Simulation summary

When Hf3TaN4 [Pmm2] (uniaxial strain ε = +0.75% along [100]) is calculated with HSE06 hybrid DFT, the theoretical E_gap is 0.00 eV. In experiments on CrB4 (Immm), a = 2.866, b = 4.744, c = 5.477 Å (diffraction, on the paper's own axes). In experiments on unstrained CrB4 (Pnnm), the density is 4.25 g/cm³ (theoretical density). We ran r2SCAN meta-GGA on chromium tetraboride (CrB4) [Immm] ((001) biaxial strain, ε = +0.8%) and found that its length of lattice vector a is 2.872 Å, its unit cell dimension b is 4.770 Å, its lattice constant c is 5.453 Å, its density is 4.235 g/cc, its ⟨d_NN⟩ is 1.798 Å and its minimum distance from B to its nearest neighbors is 1.726 Å. We ran MACE-MPA-0 (machine-learned potential) on B2AsSb [R3m] and found that its mean atomic volume is 16.2 Å³ per atom. We ran DFT (PBEsol) on TiIrCoAl [F-43m] and found that its average DOS within approximately ±0.2 eV of the Fermi level is 0.384 states/eV per atom, its average v_F is 3.360 10⁵ m/s, its spin polarization near the Fermi level is 72.66 % and its maximum site-projected spin moment is 0.933 μ_B. When NbSe2Br2 [C2/m] is calculated with HSE06+D3 (remark: without LO-TO splitting), the top zone-centre optical mode is 361 1/cm. We ran r2SCAN meta-GGA on Y2CoRu3P4 [C222] ((001) biaxial strain, ε_∥ = +2%, ε_⊥ = 0) and found that its ⟨d_NN⟩ is 2.465 Å, its minimum distance from Co to its nearest neighbors is 2.306 Å and its longest center-to-vertex distance in the Co coordination polyhedron is 2.306 Å. We ran SevenNet-0 (machine-learned potential) on Ge4SSe2Te [P2/m] (remark: without LO-TO splitting) and found that its top zone-centre optical mode is 164 1/cm. We ran MACE-MPA-0 (machine-learned potential) on HfZn5 [Cmmm] and found that its modulus of rigidity (Hill average) is 44.34 GPa, its Young's modulus (Voigt–Reuss–Hill average) is 115.7 GPa, its Voigt-Reuss-Hill Poisson ratio ν_VRH is 0.305, its longitudinal wave velocity of the polycrystalline aggregate is 4.234 km/s, its transverse elastic wave velocity in the polycrystal is 2.243 km/s and its elastic-constant Debye temperature T_D is 297.0 K. We ran PET-OMat-S (machine-learned potential) on Ti4Ni3 [P6/mmm] and found that its enthalpy of formation is -0.35 eV per atom. When PtZn2In [I-4m2] is calculated with SevenNet-0 (machine-learned potential), the mean atomic volume is 16.5 Å³ per atom. When LaLuSe3 [Pnma] is calculated with mBEEF, the mean atomic volume is 27.6 Å³ per atom. In experiments on MgSiP2 (I-42d), the volume is 20.65 Å³/atom (diffraction). When chalcopyrite magnesium silicon diphosphide [I-42d] is calculated with DFT-LDA, the mean atomic volume is 20.4 Å³ per atom. We ran DFT-LDA on Nb2AuC [P63/mmc] and found that its average DOS within approximately ±0.2 eV of the Fermi level is 0.501 states/eV per atom. When MgAg2GeS4 [I-4] is calculated with DFT (PBEsol) (remark: doubtful), the average ε_∞ is 6.988, the orientation-averaged phonon thermal conductivity at room temperature is 0.920 W m-1 K-1, the κ_L perpendicular to c at room temperature is 0.959 W m-1 K-1, the κ_L,c(300 K) is 0.842 W m-1 K-1, the κ_l,avg (300 K, no isotope scattering) is 0.924 W m-1 K-1 and the static refractive index n(0) averaged over directions is 2.643. We ran r2SCAN+D3(BJ) on Ba2LaTaO6 [C2/m] ((001) biaxial strain, ε = -1%) and found that its lowest ω_opt(Γ) (< 0 if imaginary) is 76.00 1/cm, its average ε_∞ is 4.331 and its static refractive index n(0) averaged over directions is 2.081. We ran r2SCAN meta-GGA on Fe4BiAs [Imma] and found that its average DOS within approximately ±0.4 eV of the Fermi level is 0.471 states/eV per atom, its spin polarization near the Fermi level is -24.79 % and its maximum site-projected spin moment is 2.968 μ_B.